Simulation summary

1. sodium cadmium gallium selenide (NaCd2GaSe4) [I-42m]: rVV10 (remark: doubtful: it includes the strain energy of another functional's geometry) E_form -0.71 eV atom⁻¹
2. CsCl-type AlRu, -1.5% uniaxial strain along [111]: rev-vdW-DF2 atomic volume 13.4 Å^3/atom; vs measured: unstrained AlRu (Pm-3m): volume 13.39 Å³/atom (diffraction)
3. LiInK2TeSe [I212121]: PBEsol (remark: doubtful: the gap is so narrow that the bands may be crossed or inverted) calculated direct band gap 0.308 eV
4. Sc3Y2GaN6 [P3m1], on the lattice of Sc3In2GaN6: HISS calculated bandgap energy 3.60 eV
5. hafnium molybdenum gallium carbide (HfMoGaC) [P-3m1]: r2SCAN basal-plane resistivity due to electron-phonon scattering at 300 K 28.68 μΩ-cm, phonon-limited resistivity along the c axis at 300 K 114.7 μΩ-cm, electron-phonon coupling strength λ 0.472, electron MFP at 300 K 6.327 nm
6. lead titanium oxide (PbTiO3) [Pm-3m], on the lattice of PbWO3: PET-MAD-S 1.6 (machine-learned potential) lowest zone-center optical phonon frequency (negative if imaginary) -235.2 1/cm
7. HfZr3Ni2Ga6 [R3m]: SevenNet-0 (machine-learned potential) bulk modulus 138 GPa
8. ferroelectric NbLiO3, -1% biaxial strain in the (11-20) plane: HSE06 lowest zone-center optical phonon frequency (negative if imaginary) 154.2 1/cm
9. tantalum titanium nitride (TaTi2N3) [P63mc], on the lattice of TaW2N3: r2SCAN calculated bandgap energy 0.00 eV
10. platinum palladium nickel silicide (PtPdNi2Si2) [P4mm]: HSE06 average DOS within approximately ±0.2 eV of the Fermi level 0.101 states/eV per atom, modulus of rigidity (Hill average) 82.30 GPa, isotropic Young's modulus in the Voigt–Reuss–Hill (VRH) scheme 219.5 GPa, stiffness matrix element C11 276.2 GPa, stiffness matrix element C12 197.8 GPa, stiffness matrix element C13 162.0 GPa
11. alpha-Cr2Ti, +1% uniaxial strain along [111]: PET-OMat-S (machine-learned potential) lowest zone-center optical phonon frequency (negative if imaginary) 228.6 1/cm
12. scandium titanium oxide (Sc2Ti4O11) [C2/m]: r2SCAN+D3(BJ)-ATM E_form -3.41 eV atom⁻¹